## Sr3ReH7 [P6_3/mmc, #194], -3% uniaxial strain along [0001]
PBEsol results
cell parameter a: 5.476 Å
lattice parameter c: 12.51 Å
volumetric mass density: 4.663 g cm⁻³
mean nearest-neighbour distance: 2.012 Å
minimum distance from H to its nearest neighbors: 1.790 Å
distance from hydrogen to the furthest atom in its first coordination sphere: 2.355 Å

## cubic CsPbCl3
r2SCAN+D3(BJ) results
me*: 0.27 m_e

## CsNa5S6 [Amm2, #38]
LDA results
V/N: 24 A^3/atom

## ordered Ga0.5Al0.5N [P3m1, #156]
PBEsol results
minimum optical phonon frequency ω_min at the Γ point (imaginary modes negative): 116.2 cm-1
average high-frequency dielectric constant: 5.133
isotropically averaged refractive index n(λ → ∞): 2.266
signed birefringence (nε − nω): 0.038
lab value: Ga0.5Al0.5N (alloy, P63mc): electronic permittivity 4.4 (film, in the basal plane, infrared ellipsometry)

## FePS4, atomically thin sheet
PBE results
ionization energy: 5.3 eV

## VSi [Fm-3m, #225]
PBE results
Fermi-level density of states: 0.956 states/eV per atom
⟨vF⟩: 3.738 10⁵ m/s

## ordered Sc0.5Al0.5N [R-3m, #166], +3.6% biaxial strain in the (10-10) plane, other dimensions held
PBE results
directionally averaged hole effective mass (harmonic mean): 0.476 m_e
E_strain: 41.00 meV per atom
direction-averaged in-plane stress σip (positive for tension): 16.85 GPa

## cubic BaTiO3, +2% biaxial strain in the (001) plane
PBE results
E_strain: 9.188 meV per atom
direction-averaged in-plane stress σip (positive for tension): 5.596 GPa

## příbramite (CuSbSe2) [Pnma, #62], -3% biaxial strain in the (010) plane, other dimensions held
PET-OMAD-S (machine-learned potential) results
E_strain: 14.75 meV per atom
direction-averaged in-plane stress σip (positive for tension): -3.730 GPa

## InGa3Al2N6 [Cm], -1% uniaxial strain along [010]
MACE-MPA-0 (machine-learned potential) results
E_strain: 0.976 meV per atom
applied uniaxial stress (σ > 0 for tension): -2.615 GPa

## Rb2CdSeSO6 [R-3m, #166], R-3m order with 100% unlike pairs
LDA results
theoretical band-gap energy: 3.2 eV

## FeV2O6 [C2/m, #12]
LDA results
remark: doubtful: it includes the strain energy of another functional's geometry
ΔEf: -2.3 eV/atom
lab value: FeV2O6 (phase not stated): formation enthalpy -1899 kJ/mol (298 K)

## MgCd2BeTe4 [Cm]
MACE-MPA-0+D3(BJ) (machine-learned potential) results
minimum optical phonon frequency ω_min at the Γ point (imaginary modes negative): 24.22 cm-1

## L21 Ni2MgSn
LDA results
theoretical band-gap energy: 0.0 eV

## CdZnO2 [R3m]
PBEsol results
Voigt–Reuss–Hill shear modulus: 23.83 GPa
VRH-averaged elastic modulus E: 66.97 GPa
elastic modulus C11: 151.5 GPa
elastic modulus C12: 90.26 GPa
elastic modulus C13: 94.54 GPa
elastic modulus C33: 212.9 GPa

## Al2NP [R3m, #160], -1% biaxial strain in the (0001) plane
PBE+D3(BJ) results
E_strain: 1.959 meV per atom
direction-averaged in-plane stress σip (positive for tension): -1.783 GPa

## TiSi2O6 [C222, #21], +1.5% biaxial strain in the (001) plane
PBEsol results
E_strain: 2.169 meV per atom
direction-averaged in-plane stress σip (positive for tension): 1.613 GPa

## LaYAl2O6 [P4/mmm]
r2SCAN results
directionally averaged hole effective mass (harmonic mean): 0.831 m_e

## In4GaP2As3 [R3m, #160], +1% biaxial strain in the (11-20) plane, other dimensions held
GFN1-xTB (tight binding) results
E_strain: 2.199 meV per atom
direction-averaged in-plane stress σip (positive for tension): 1.311 GPa

## CuSiSb2 [P4/mmm, #123]
PBE results
ΔEf: 0.5 eV/atom

## CdMnO2 [R-3m, #166], at 10 GPa
PBE results
net magnetization: 1.2 Bohr magnetons per atom

## TiSi2C3 [P3m1, #156]
LDA results
directionally averaged hole effective mass (harmonic mean): 0.820 m_e

## ottemannite Sn2S3, +1.5% shear strain between [010] and [001]
rev-vdW-DF2 results
mean nearest-neighbour distance: 2.584 Å
minimum distance from S to its nearest neighbors: 2.524 Å
distance from sulfur to the furthest atom in its first coordination sphere: 2.795 Å

## CoCl2, atomically thin sheet
PBEsol results
minimum optical phonon frequency ω_min at the Γ point (imaginary modes negative): 154.7 cm-1